- ZrGeO$_4$ [No. 119], at p = 2 GPa: PBEsol mean atomic volume 12.3 Å³/atom; vs measured: ZrGeO4 (I41/a) at ambient pressure: volume = 10.41 Å³/atom (diffraction)
- D023 ZrAl$_3$, ε$_{biax}$ = -1% in the (001) plane: r2SCAN mean atomic volume 17.0 Å³/atom; vs measured: unstrained ZrAl3 (I4/mmm): volume = 17.26 Å³/atom (diffraction)
- SnWO$_5$ [No. 107]: HSE06 calculated E$_{gap}$ 3.77 eV
- TiMoS$_2$Se$_2$ [No. 156]: r2SCAN+rVV10 (remark: doubtful: it includes the strain energy of another functional's geometry) ΔE$_f$ -1.07 eV/atom